DFT results

formula; space group; functional; V/N [Å³ per atom]; measured
CsKPdH2; I4mm; r²SCAN; 24.6; -
Rb2PdBr3F; Amm2; r2SCAN+rVV10; 29.9; -
CrPtB; Cmcm; r²SCAN; 11.3; -
Pt3GaO8; R-3m; r2SCAN+rVV10; 11.6; -
Rb2AuVSe4; Fddd; r2SCAN+rVV10; 29.7; -
Gd3Lu5O12; P1; r²SCAN; 14.6; -
Zr2Pd3Au3; R32; r²SCAN; 17.5; -
Fe2Ni3; C2/m; r²SCAN; 11.1; -
Fe8Ge; I4/mmm; r²SCAN; 12.1; -
Fe5Ge2; C2/m; r²SCAN; 12.5; -
Ni6Zn2B; Fm-3m; r²SCAN; 10.7; -
Mg2Ag6Ga; P4_2/mnm; r²SCAN; 17.2; -
LaAsO4; I4_1/amd; r²SCAN; 15.0; -
RbNa2In3Br6; C2/m; r2SCAN+rVV10; 32.9; -
Li3AgH4; Pmn21; r²SCAN; 10.2; -
Fr5Am2S4ICl8; Immm; r2SCAN+rVV10; 35.1; -
Ba2CaCu2ZnO6; P4/mmm; r²SCAN; 15.5; -
Zr3Rh2PdZn2Al; Amm2; r²SCAN; 17.0; -
CuMn3I8; C2/m; r2SCAN+U+rVV10; 32.9; -
LiHg2GaS4; I-42m; r²SCAN; 22.9; -
VRhAu; Cmcm; r²SCAN; 15.0; -
BaCd2Ge2; I4/mmm; r²SCAN; 25.1; volume 25.03 Å³/atom (298 K, diffraction)
Zr5Rh3; P6_3/mcm; r²SCAN; 19.2; -
AgMgScF6; P-31c; r²SCAN; 14.0; -
LaRhAl; Pnma; r²SCAN; 20.9; -
Na3Sr2EuBiSb2; Amm2; r2SCAN+rVV10; 31.4; -
hcp Ar; -; r2SCAN+rVV10; 34.8; -
Ag2ZnAlS4; I-4; r²SCAN; 21.2; -
CuInZrTe2Se; Cmcm; r2SCAN+rVV10; 25.2; -
YbMgSn; P-62m; r²SCAN; 25.8; -
C7H11ClN2O2S; P-1; r2SCAN+rVV10; 9.8; volume 10.19 Å³/atom (100 K, diffraction)
AgScMo2O8; P-3m1; r²SCAN; 15.6; -